Computed values

compound & space group & case & method & remark & result & observed \\
\hline
B20 PtAl & P213 & - & optB88-vdW & - & volume per atom 14.9 A^3/atom & - \\
ordered SnS$_{1.75}$Se$_{0.25}$ & P3m1 & - & PBE+D3(BJ) & - & volume per atom 22.9 A^3/atom & - \\
ordered NiGe$_{0.5}$Si$_{0.5}$ & Pmn2$_{1}$ & - & DFT (PBE) & - & DOS within ~0.2 eV of E$_{F}$ 0.288 states/eV per atom & - \\
ZrCoBi & F-43m & - & DFT (PBE) & - & lowest Γ-point phonon frequency excluding acoustic modes (imaginary reported as negative) 171.1 cm-1 & - \\
2H delafossite CuGaO$_{2}$ & - & - & HSEsol & - & computed minimum direct energy gap 3.760 eV & CuGaO2 (Pna21): optical gap = 1.47 eV (at an unstated temperature, by diffuse reflectance, on a powder) \\
BaSrPdO3 & Imm2 & at 12 GPa & WC & - & computed bandgap energy 0.37 eV & - \\
CoAu$_{2}$Cu & C2/m & - & DFT (PBEsol) & - & ΔH$_{f}$ 0.23 eV/atom & - \\
MnSe & F-43m & no spin & AM05 & doubtful: it includes the strain energy of another functional's geometry & total energy relative to the ferromagnetically initialized calculation 803.7 meV per Mn atom & - \\
Ti$_{2}$TaNbSi$_{8}$ & Cm & - & PET-MAD-S 1.6 (machine-learned potential) & without LO-TO splitting & highest phonon wavenumber at q = 0 (without LO–TO splitting) 457 cm-1 & - \\
Na3Co2O4 & Cmcm & - & PBE+U & - & a-axis lattice constant 5.691 Å; unit-cell edge length b 8.127 Å; c 10.38 Å & - \\
Fe$_{9}$CoPd$_{2}$ & P4/mmm & - & DFT (LDA) & - & DOS within ~0.4 eV of E$_{F}$ 1.050 states/eV per atom; spin polarisation near the Fermi level -29.67 %; largest local spin magnetic moment μ$_{spin}$ 2.708 μB & - \\
Sb2Te3 & - & sheet, +1.6% uniaxial strain along a shortest lattice vector, other dimensions held & DFT (LDA) & - & total energy per atom referenced to zero strain 1.664 meV per atom; uniaxial stress (tension positive) 1.064 N/m & - \\
Ni2Ge & Pnma & - & DFT (PBE) & - & ρ$_{calc}$ 8.783 g/cm3; average nearest-neighbor distance 2.390 Å; a-axis lattice constant 5.156 Å; unit-cell edge length b 3.830 Å; c 7.277 Å; mean bond length between the Ni site and its 13 nearest neighbours 2.624 Å & - \\
Ga$_{4}$Br$_{7}$ & R$\bar{3}$m & +1.5% (0001) biaxial strain, out-of-plane dimension fixed & HSE06@PBE & - & computed minimum direct energy gap 2.832 eV & - \\
PdPtNi$_{2}$ & R$\bar{3}$m & - & r2SCAN+rVV10 & - & DOS within ~0.2 eV of E$_{F}$ 0.584 states/eV per atom; Fermi velocity averaged over the Fermi surface 5.046 10⁵ m/s; spin polarisation near the Fermi level -46.35 %; largest local spin magnetic moment μ$_{spin}$ 0.996 μB & - \\
La$_{4}$LuSc$_{3}$O$_{12}$ & P$\bar{1}$ & uniaxially strained by +1% along [001] & DFT (PBEsol) & - & CBM effective mass 1.38 m_0 & - \\